[GGA-PBE] Y₃AlO₆ (yttrium aluminum oxide) (Cm): smallest first-neighbour distance of aluminum = 1.742 Å, longest Al–neighbour distance in the first coordination sphere = 1.909 Å
[PBE+D3(BJ)] LiCH₃O₃ (Pna2₁), (001) plane strained biaxially by -1.5%, remaining dimensions unchanged: E_strain = 0.675 meV/atom, mean in-plane stress σ_∥ (positive = tensile) = -0.762 GPa
[r²SCAN] Sr₃RuFeO₆ (strontium ruthenium iron oxide) (R-3c): largest local magnetic moment (spin contribution) = 3.830 μB
[GGA-PBE] Tm4Mn4Sn7 (I4/mmm): mean atomic volume = 21.6 Å^3/atom [lab value: volume = 21.54 Å³/atom (diffraction)]